Task: estimate the PBEsol result for zinc metastannate (space group R32, rhombohedral) (-2% biaxial strain in the (0001) plane).
Answer: energy relative to the unstrained cell 9.964 meV/atom and mean in-plane stress, positive in tension -6.819 GPa

Q: What does Stillinger-Weber (force field) give for 10H-zinc sulfide (space group P6<sub>3</sub>mc, hexagonal) (-0.5% uniaxial strain along [11-20])?
A: The energy relative to the unstrained cell is 0.099 meV/atom and the uniaxial stress, positive in tension is -0.325 GPa.

Task: estimate the LDA result for In<sub>2</sub>B<sub>2</sub>P<sub>3</sub>As (space group Pmm2, orthorhombic) (+1.5% biaxial strain in the (100) plane).
Answer: theoretical band gap 0.00 eV

Task: estimate the LDA result for NbSeTe (space group P6<sub>3</sub>mc, hexagonal).
Answer: density of states within about 0.2 eV of the Fermi level 1.007 states/eV per atom

Task: estimate the PBE result for Fe2MnNi (space group P3m1).
Answer: density 8.720 g/cm³, mean distance to the nearest neighbour 2.428 Å, lattice constant a 2.483 Å, lattice constant c 8.038 Å and mean distance from the Mn site to its 12 nearest neighbours 2.457 Å

Q: What does PBE give for HfGeSi4N8 (space group I-4) (-1.5% biaxial strain in the (001) plane)?
A: The theoretical smallest direct gap is 2.491 eV.

Q: What does PBEsol give for ordered Sn<sub>0.0625</sub>Si<sub>0.4375</sub>Ge<sub>0.5</sub> (space group P-4m2, tetragonal)?
A: The elastic Debye temperature is 413.6 K.

Task: estimate the SevenNet-0 (machine-learned potential) result for O3-sodium cobalt oxide (space group R-3m, rhombohedral) (remark: without LO-TO splitting).
Answer: highest zone-center phonon frequency 450 cm-1
In the lab, it shows a highest zone-centre phonon of 586.4 cm⁻¹ (alpha, three-layer hexagonal cell, powder, 300 K, Raman).